Task: estimate the GLLB-SC result for ordered Zn₀.₂₅Cd₀.₂₅Hg₀.₅S (P3m1) (1 + 1 superlattice).
Answer: mh* (harmonic average over directions) 0.291 m₀

Q: What does MACE-MPA-0 (machine-learned potential) give for ordered CdS₀.₂₅Se₀.₅Te₀.₂₅ (Pmmm)?
A: The Debye temperature from elastic wave velocities is 215.4 K.

Q: What does GGA-PBE give for S1 Se1 W1 (P6̄m2) (2 + 2 superlattice)?
A: The mh* (harmonic average over directions) is 0.709 m₀.

Q: What does r²SCAN give for Y6AlGaC2 (Fm-3m) (1 + 1 superlattice)?
A: The ΔHf is -0.6 eV per atom.

Task: estimate the r²SCAN result for Cr2 N6 Nb1 Ti2 V1 (P3m1) (1 + 1 superlattice).
Answer: total magnetic moment per atom 0.5 Bohr magnetons per atom

Q: What does GGA-PBE give for ordered In₀.₅Al₀.₅P (P4̄m2)?
A: The volume is 23 Å3/atom.

Task: estimate the PBE+D3(BJ) result for a nanosheet of Sb2 Se1 Te2.
Answer: calculated smallest valence-to-conduction band gap at the same k-point 0.958 eV

Q: What does PET-MAD-S 1.6 (machine-learned potential) give for In4Al2PNSb4 (P-4m2) (1 + 1 superlattice)?
A: The Debye temperature from elastic wave velocities is 243.8 K.

Task: estimate the GGA-PBEsol result for Ca1 Cl2 (Fm3̄m).
Answer: ΔHf -2.4 eV per atom
Experiment gives Ca1 Cl2 (Pnnm) a formation enthalpy of -795.4 kJ/mol (quoted from a thermochemical compilation).

Q: What does r2SCAN+D3(BJ) give for a sheet of Ga2SeS (two layers, parallel, S over Se) (remark: doubtful)?
A: The IP is 5.8 eV.

Task: estimate the PBE+D3(BJ) result for a nanosheet of Bi1 Sb1 Te3 (two layers, turned 180°, Te over Sb).
Answer: calculated bandgap 0.5 eV

Q: What does LDA give for Ba2 Br1 F2 I1 (P4mm) (1 + 1 superlattice)?
A: The effective mass of electrons is 0.49 m₀.

Task: estimate the GGA-PBE result for a nanosheet of ordered In₀.₅Ga₀.₅S (two layers, parallel, S over a deeper S).
Answer: calculated bandgap 1.3 eV

Task: estimate the GGA-PBE result for ordered Cd₀.₅Zn₀.₅S (P4̄m2).
Answer: volume 23 Å3/atom

Q: What does LDA give for SnGe3Se2S2 (Pm) (1 + 1 superlattice) (remark: doubtful: it includes the strain energy of another functional's geometry)?
A: The ΔHf is -0.3 eV per atom.

Q: What does GGA-PBEsol give for Co1 Ge1 La2 Mn1 Si1 (Pm) (2 + 2 superlattice)?
A: The density is 6.921 g/cm³, the mean NN distance is 2.561 angstrom, the unit-cell edge length a is 7.085 angstrom, the b is 4.083 angstrom, the cell length c is 8.169 angstrom and the cell angle beta (conventional cell) is 90.00 °.

Task: estimate the LDA result for ZrHfTiPdSi4 (Pm) (2 + 2 superlattice).
Answer: density of electronic states g(E) within roughly 0.4 eV on either side of the Fermi level 0.551 states/eV per atom

Task: estimate the LDA result for a nanosheet of Mo1 Se2 (two layers, turned 180°, Se over Se).
Answer: calculated bandgap 1.4 eV

Task: estimate the MACE-MPA-0+D3(BJ) (machine-learned potential) result for C2 Hf1 Si1 (P6₃mc).
Answer: ΔHf 0.1 eV per atom

Task: estimate the LDA result for As1 Ga1.
Answer: volume 22 Å3/atom
As measured, As1 Ga1 (F-43m) has a volume of 22.59 Å³/atom (diffraction).

Q: What does PBE+D3(BJ) give for a nanosheet of Bi1 Sc1 Se2 Te1 (two layers, turned 180°, Te over Bi) (remark: doubtful)?
A: The electron affinity is 3.9 eV.

Q: What does rev-vdW-DF2 give for ordered SnS₀.₇₅SeTe₀.₂₅ (P3m1)?
A: The density of electronic states g(E) within roughly 0.4 eV on either side of the Fermi level is 0.189 states/eV per atom.

Q: What does rSCAN give for SnSi3 (Pmn21) (remark: doubtful: it includes the strain energy of another functional's geometry)?
A: The ΔHf is 0.1 eV per atom.

Q: What does GGA-PBEsol give for ordered Cd₀.₅Hg₀.₅As₂ (P222₁) (2 + 2 superlattice)?
A: The ΔHf is 0.0 eV per atom.